Mg3Hf2TiIr3Al3 (Imm2) ((001) biaxial strain, ε = +1.5%) was studied in r2SCAN, where its static dielectric constant ε0 equals 35.9.

Mg2CdZnSe4 (Amm2) was studied in PBEsol, where its static dielectric constant ε0 equals 8.9.

Ba3Sr3B2P2O6 (P-6m2) was studied in r2SCAN+D3(BJ), where its static dielectric constant ε0 equals 13.0.

RbPtO6I (P312) ((11-20)-plane biaxial strain: +1.6%, cell clamped out of plane) was studied in PBEsol, where its static dielectric constant ε0 equals 7.6.

Within PBEsol, Mg2CdTeO6 (R3) is found to have a static dielectric constant ε0 of 11.2.

Within PBEsol, Ga5AlN6 (Cmmm) is found to have a static dielectric constant ε0 of 44.4.

Rb3TeF (Pm-3m) was studied in PBEsol, where its static dielectric constant ε0 equals 10.2.

LaPtSbO6 (P312) ((0001) biaxial strain, ε = -0.8%) was studied in r2SCAN, where its static dielectric constant ε0 equals 13.1.

monoclinic AlNbO4 (C2/m) (+1.5% uniaxial strain along [010]) was studied in r2SCAN, where its static dielectric constant ε0 equals 13.3. Experiment gives unstrained AlNbO4 (C2/m) a static permittivity of 12 (ceramic, at microwave frequency).

KBiTe2 (R3m) (pressure: 3 GPa) was studied in r2SCAN, where its static dielectric constant ε0 equals 26.6.

Within PBEsol, MgO (P42/mnm) is found to have a static dielectric constant ε0 of 5.8. Measurements on MgO (Fm-3m) find a static permittivity of 9.83 (300 K, capacitance at 1 kHz).

Cs2HgTe2 (I4/mmm) was studied in PBEsol, where its static dielectric constant ε0 equals 6.4.

Within PBEsol, Lu2Pb2O7 (Fd-3m) (constrained to the Lu2Sn2O7 lattice) (remark: doubtful) is found to have a static dielectric constant ε0 of 17.3.

Within r2SCAN, LiTiRhPb (F-43m) (pressure: 10 GPa) is found to have a static dielectric constant ε0 of 30.7.

Within PBEsol, Na2ScSbTe4 (P2/m) (remark: doubtful) is found to have a static dielectric constant ε0 of 27.6.

Within PBEsol, zinc hexafluorotitanate (Fm-3m) ((001) biaxial strain, ε = -3%) is found to have a static dielectric constant ε0 of 11.3.

Within PBEsol, CsRb2I3 (P-3m1) is found to have a static dielectric constant ε0 of 5.4.

Within r2SCAN, barium magnesium tungstate (Fm-3m) (constrained to the Ba2CdWO6 lattice) is found to have a static dielectric constant ε0 of 42.0. Experimentally, unstrained Ba2MgWO6 (perovskite, Fm-3m) has a static permittivity of 20 (ceramic, microwave frequency).

Within PBEsol, Cs4Si2As3P (Cm) is found to have a static dielectric constant ε0 of 10.7.

Ti3Pt3Ge2Si (I-4m2) was studied in PBEsol (remark: doubtful), where its static dielectric constant ε0 equals 23.7.

SbInF6 (R-3) was studied in PBEsol, where its static dielectric constant ε0 equals 9.4.

Within r2SCAN, tellurium disulfide (Fdd2) is found to have a static dielectric constant ε0 of 30.1.

Ga4AlBN6 (R3) (uniaxial strain ∥ [0001]: +2%, transverse dimensions constant) was studied in PBEsol, where its static dielectric constant ε0 equals 10.7.

Li3PSe4 (Pmn21) (at 6 GPa) was studied in r2SCAN, where its static dielectric constant ε0 equals 6.6.